hybrid DFT (HSE06) predicts that tetragonal BeZnS2 [P-4m2] (-2.4% strain applied along the [001] axis) has a calculated direct band gap of 4.094 eV.
PET-OMAD-S (machine-learned potential) predicts that layered LiRhO2 has an incompressibility of 121 GPa.
PW91 gives Ti2CSn MAX phase [P63/mmc] (+2% uniaxial strain along [0001], other dimensions held) a calculated VBM–CBM gap of 0.00 eV.
DFT (PBE) gives MgZnSe2 [R-3m] (-3.6% uniaxial strain along [0001], other dimensions held) an elastic strain energy of 10.70 meV per atom and a longitudinal stress in uniaxial tension (+) or compression (−) of -4.717 GPa.
DFT (r2SCAN) gives delafossite CuRhO2 [R-3m] (-0.8% biaxial strain in the (0001) plane) a calculated VBM–CBM gap of 0.99 eV. Experimentally, CuRhO2 (R-3m) has an optical gap of 1.9 eV (roughly, at an unstated temperature, by diffuse reflectance, on a powder).
DFT (r2SCAN) gives tetragonal Si2N [P42/mnm] an electronic DOS in a window of about ±0.2 eV centered on the Fermi energy of 0.242 states/eV per atom, a ħω_p (directional average) of 4.952 eV, a basal-plane Drude plasma energy ħω_p of 4.016 eV, a ħω_p,c of 6.428 eV, a ρ × λ (directional average) of 18.91 10⁻¹⁶ Ω m² and an in-plane ρλ product of 27.82 10⁻¹⁶ Ω m².
PET-MAD-S 1.6 (machine-learned potential) gives tetragonal ordered Sc0.5In0.5N [P4/mmm] a volume of 12.0 Å³/atom.
DFT (PBEsol) gives tetragonal ordered Hf0.5Zr0.5VN2 [P4/mmm] a volume of 10.3 Å³/atom.
DFT (PBEsol) predicts that tetragonal GaAl2SbAs2 [I-4m2] has a CBM effective mass of 0.07 m0.
DFT (PBEsol) gives breithauptite (nickel antimonide) (under uniaxial strain of +3% in the [0001] direction, other dimensions fixed) an electronic DOS in a window of about ±0.2 eV centered on the Fermi energy of 0.501 states/eV per atom, a mean Fermi speed of 6.285 10⁵ m/s, a ħω_p (directional average) of 6.348 eV, a basal-plane Drude plasma energy ħω_p of 6.489 eV, a ħω_p,c of 6.057 eV and a ρ × λ (directional average) of 9.672 10⁻¹⁶ Ω m².
DFT (PBEsol) gives hexagonal ordered Ta0.5Nb0.5Ge [P-6m2] a bulk resistivity × MFP, c direction of 8.280 10⁻¹⁶ Ω m².
DFT (PBE) predicts that alpha-calcium fluoride has a volume of 14.0 Å³/atom. Measurements on it find a volume of 13.50 Å³/atom (100 K, diffraction).